crystal & symmetry & system & experimental value & theory & remark & result \\
\hline
Cd1 S2 Se1 Zn2 & F222 & - & - & PBE & - & unit cell dimension a 5.680 angstrom; unit-cell parameter b 5.684 angstrom; unit-cell parameter c 17.24 angstrom; volumetric mass density 4.610 g/cm³; avg. NN distance r$_{NN}$ 2.429 angstrom; Cd–neighbour distance averaged over the 4 closest atoms 2.555 angstrom \\
C2 Ca1 Ga2 & P2/m & (110) surface, 7.7-Å-thick slab & - & PET-OMat-S (machine-learned potential) & - & surface energy per unit area 0.33 J m⁻² \\
Ga1 Pb2 Sn2 & P2/c & - & - & LDA & - & density of states within about 0.2 eV of the Fermi energy 0.440 states/eV per atom \\
cubic perovskite BZO & - & neutral V$_{Ba}$ center, 40 atoms per supercell & - & PBEsol & doubtful: the moment doesn't fit the electron count, so bands are partly filled on this k-mesh & total spin moment per cell 0.657 μB; maximum site-projected spin moment 0.033 μB \\
ordered Hf$_{0.5}$Ti$_{0.5}$O$_2$ & I4$_1$/a & - & Hf0.5Ti0.5O2 (phase not stated): static permittivity 34.6 (ceramic, furnace-cooled (low) form) & PBEsol & - & static dielectric constant ε$_0$ 31.2 \\
tetragonal barium tetrafluorostannate & - & nanosheet, 2-layer-thick film & - & HSE06@PBE & - & calculated minimum direct band gap 4.372 eV \\
Bi1 Sb3 Te6 & Pm & nanosheet, thickness 1 layer & - & r2SCAN+D4 & doubtful: it includes the strain energy of another functional's geometry & enthalpy of formation -0.12 eV/atom \\
Co3 Fe3 P4 & Pmm2 & - & - & LDA & doubtful: it includes the strain energy of another functional's geometry & enthalpy of formation -0.57 eV/atom \\
LaCuOS (lanthanum copper oxysulfide) & P4/nmm & neutral H$_{i}$ center, 32 atoms per supercell & - & PBEsol & - & greatest distance moved by any host atom 0.205 angstrom \\
Hf2TiC3 & Immm & (010) surface, 6.8 Å film & - & PBEsol & - & avg. NN distance r$_{NN}$ 2.202 angstrom; film thickness measured between the outermost atomic centers 4.525 angstrom; shortest interatomic distance 2.116 angstrom \\
S4 Te2 W3 & - & nanosheet & - & HSEsol & - & CBM depth below vacuum 3.39 eV \\
C3 N1 Ti4 & R$\bar{3}$m & - & - & PBEsol & - & volume 9.7 Å3/atom \\
Sr$_2$CuO$_3$ (distrontium cuprate) & Immm & (001) surface, 12.5-Å-thick slab & - & PBEsol & - & work function φ 2.14 eV \\
Ag6 As4 Na3 P2 Sc3 & P321 & - & - & PET-MAD-S 1.6 (machine-learned potential) & - & volume 19.3 Å3/atom \\
ordered In$_{0.5}$Ga$_{0.5}$Se & P3m1 & nanosheet, 2-layer-thick film & - & rev-vdW-DF2 & doubtful & CBM depth below vacuum 5.04 eV \\
Mo1 Rb4 S3 Se1 & R3m & - & - & HSE06@PBE & - & magnetic moment per atom 0.22 μB per atom \\
hcp aluminum & P6$_3$/mmc & (10$\bar{1}$0) surface, 7.4-Å-thick slab & Al (Fm-3m): work function 4.24 eV (298 K, contact potential difference) & PBE & - & work function φ 4.21 eV \\
rocksalt potassium fluoride & - & (110) surface, 9.4-Å-thick slab & bulk KF (Fm-3m): optical gap 9.8 eV (lowest absorption peak) & HSE06@PBE & - & calculated minimum direct band gap 6.639 eV \\
Ge2 N4 Si1 & Imma & neutral V$_{Ge}$ center (4-fold site), 28 atoms per supercell & - & PBEsol & - & mean radial displacement of the defect's first coordination shell (positive outward) 0.253 angstrom; greatest distance moved by any host atom 0.415 angstrom \\
ZnSiN$_2$ (zinc silicon nitride) & R3m & ε$_{biaxial}$ = -1.2%, strain plane (0001) in the ordered-cell basis & - & PBEsol & - & unit cell dimension a 3.022 angstrom; unit-cell parameter c 15.57 angstrom \\
B1 aluminum arsenide & - & - & - & LAK & - & density of states within about 0.4 eV of the Fermi energy 0.331 states/eV per atom \\
Ag1 Al2 Ni1 Ru1 & I4mm & Ir$_{Ru}$ center, sublattice concentration 1/5 & - & PBE & - & density of states within about 0.4 eV of the Fermi energy 0.449 states/eV per atom \\
ordered Hf$_{0.25}$Zr$_{0.75}$N & Pm$\bar{3}$m & - & - & PBE & - & density of states within about 0.4 eV of the Fermi energy 0.335 states/eV per atom; mixing energy relative to HfN and ZrN in the Fm$\bar{3}$m structure 0.955 meV/atom; Voigt–Reuss–Hill shear modulus 150.8 GPa; Hill-averaged Young's modulus 378.1 GPa; ν$_{VRH}$ 0.253; v$_L$ (polycrystal) 7.213 km s⁻¹ \\
Fe2Co & Fmmm & - & - & RPBE & - & calculated band-gap energy 0.00 eV \\